Within PBEsol, hexagonal Ca-Ag-Ga compound CaAg3Ga2 [P6/mmm, No. 191] is found to have a lattice parameter a of 5.614 angstrom, a c lattice constant of 4.252 angstrom, a ρ_calc of 7.199 g/cm³ and a nearest-neighbor distance averaged over all atoms of 2.768 angstrom.
Within r²SCAN, monoclinic ZrO2 [P21/c] (-2.4% uniaxial strain along [010]) is found to have a lattice parameter a of 5.202 angstrom, a b-axis length of 5.100 angstrom, a c lattice constant of 5.396 angstrom, a ρ_calc of 5.800 g/cm³, a nearest-neighbor distance averaged over all atoms of 2.072 angstrom and a minimum first-shell distance around Zr of 2.036 angstrom. In the lab, ZrO2 (P21/c) shows a = 5.147, b = 5.204, c = 5.313 Å (X-ray powder diffraction, on the paper's own axes). In the lab, unstrained ZrO2 (monoclinic, P21/c) shows a density of 5.7 g/cm³ (given as specific gravity).
Within HSE06, tetragonal La2O5Te2Zr2 [I4/mmm, No. 139] (at 6 GPa) is found to have a lattice parameter a of 4.066 angstrom, a c lattice constant of 25.41 angstrom, a ρ_calc of 6.288 g/cm³, a nearest-neighbor distance averaged over all atoms of 2.322 angstrom, a minimum first-shell distance around Zr of 1.919 angstrom and a distance from zirconium to the furthest atom in its first coordination sphere of 2.090 angstrom.
Within r²SCAN, monoclinic CaGeO5Zr [C2/c, No. 15] (ε_biax = -1.6% in the (001) plane) is found to have a lattice parameter a of 6.732 angstrom, a b-axis length of 9.001 angstrom, a c lattice constant of 7.486 angstrom, a ρ_calc of 4.486 g/cm³, a nearest-neighbor distance averaged over all atoms of 1.878 angstrom and a minimum first-shell distance around Ge of 1.750 angstrom.
trigonal S5TeZr3 [P3m1, No. 156] (at 3 GPa) was studied in r2SCAN+D3(BJ), where its lattice parameter a equals 3.664 angstrom, its c lattice constant equals 17.28 angstrom, its ρ_calc equals 4.642 g/cm³, its nearest-neighbor distance averaged over all atoms equals 2.581 angstrom, its minimum first-shell distance around S equals 2.512 angstrom and its distance from sulfur to the furthest atom in its first coordination sphere equals 2.561 angstrom.
Within r²SCAN, chalcopyrite CuGaSe2 (ε_biax = +1.5% in the (110) plane) is found to have a lattice parameter a of 5.621 angstrom, a c lattice constant of 11.27 angstrom, a ρ_calc of 5.436 g/cm³, a nearest-neighbor distance averaged over all atoms of 2.424 angstrom, a minimum first-shell distance around Se of 2.419 angstrom and a distance from selenium to the furthest atom in its first coordination sphere of 2.453 angstrom. Experiment gives unstrained CuGaSe2 (chalcopyrite, I-42d) a = 5.618, c = 11.01 Å (298 K) and a density of 5.56 g/cm³.
Zr3AgZn2 [P4/mmm] (+0.8% biaxial strain in the (001) plane) was studied in r²SCAN, where its lattice parameter a equals 3.310 angstrom, its c lattice constant equals 10.40 angstrom, its ρ_calc equals 7.465 g/cm³, its nearest-neighbor distance averaged over all atoms equals 2.890 angstrom, its minimum first-shell distance around Ag equals 2.986 angstrom and its distance from silver to the furthest atom in its first coordination sphere equals 3.510 angstrom.
rhombohedral V-Cr compound V4Cr [R-3m, No. 166] was studied in r²SCAN, where its lattice parameter a equals 4.152 angstrom, its c lattice constant equals 12.87 angstrom, its ρ_calc equals 6.635 g/cm³ and its nearest-neighbor distance averaged over all atoms equals 2.512 angstrom.
AgIn [I41/amd] was studied in PBEsol, where its lattice parameter a equals 4.262 angstrom, its c lattice constant equals 8.721 angstrom, its ρ_calc equals 9.337 g/cm³ and its nearest-neighbor distance averaged over all atoms equals 3.014 angstrom.
tetragonal AgBHg2Se4 [I-4, No. 82] (ε_biax = +0.8% in the (001) plane) was studied in r²SCAN, where its lattice parameter a equals 5.855 angstrom, its c lattice constant equals 11.32 angstrom, its ρ_calc equals 7.151 g/cm³, its nearest-neighbor distance averaged over all atoms equals 2.306 angstrom, its minimum first-shell distance around Hg equals 2.675 angstrom and its distance from mercury to the furthest atom in its first coordination sphere equals 2.748 angstrom.
monoclinic Hf2SSe5Zr [Cm, No. 8] (ε_biax = +1% in the (001) plane) was studied in HSE06+D3, where its lattice parameter a equals 6.521 angstrom, its b-axis length equals 11.29 angstrom, its c lattice constant equals 6.271 angstrom, its ρ_calc equals 6.297 g/cm³, its nearest-neighbor distance averaged over all atoms equals 2.611 angstrom and its minimum first-shell distance around Hf equals 2.535 angstrom.
tetragonal strontium gallium oxide Sr3Ga2O6 [I4/mmm, No. 139] was studied in HSE06, where its lattice parameter a equals 3.848 angstrom, its c lattice constant equals 20.17 angstrom, its ρ_calc equals 5.540 g/cm³ and its nearest-neighbor distance averaged over all atoms equals 2.072 angstrom.
Within r²SCAN, tetragonal As3BGa2 [I-4m2, No. 119] (ε_biax = +3% in the (001) plane) is found to have a lattice parameter a of 3.887 angstrom, a c lattice constant of 16.11 angstrom, a ρ_calc of 5.117 g/cm³, a nearest-neighbor distance averaged over all atoms of 2.332 angstrom, a minimum first-shell distance around B of 2.241 angstrom and a distance from boron to the furthest atom in its first coordination sphere of 2.241 angstrom.
CdIn2GeSbAs3 [Cm] was studied in r²SCAN, where its lattice parameter a equals 8.711 angstrom, its b-axis length equals 8.717 angstrom, its c lattice constant equals 7.369 angstrom, its ρ_calc equals 5.560 g/cm³, its nearest-neighbor distance averaged over all atoms equals 2.549 angstrom and its angle between the a and c axes of the conventional cell equals 125.6 °.
trigonal rubidium lithium tin chloride RbLiSnCl6 [P312, No. 149] was studied in HSE06, where its lattice parameter a equals 6.587 angstrom, its c lattice constant equals 7.353 angstrom, its ρ_calc equals 2.547 g/cm³, its nearest-neighbor distance averaged over all atoms equals 2.561 angstrom, its minimum first-shell distance around Sn equals 2.448 angstrom and its distance from tin to the furthest atom in its first coordination sphere equals 2.448 angstrom.
Within r²SCAN, monoclinic CdLi2Se2SnTe2 [C2, No. 5] is found to have a lattice parameter a of 13.77 angstrom, a b-axis length of 6.164 angstrom, a c lattice constant of 6.138 angstrom, a ρ_calc of 4.654 g/cm³, a nearest-neighbor distance averaged over all atoms of 2.609 angstrom and an angle between the a and c axes of the conventional cell of 115.6 °.